Simulation summary

| Compound | Symmetry | Theory | Average volume per atom [Å³/atom] | expt. |
|---|---|---|---|---|
| Ag2HgSiTe2Se2 | Pc, no. 7 | DFT-r2SCAN | 28.5 | - |
| HgWO4 | I41/a, no. 88 | DFT-r2SCAN | 13.1 | HgWO4 (C2/c): volume = 13.47 Å³/atom (295 K, diffraction) |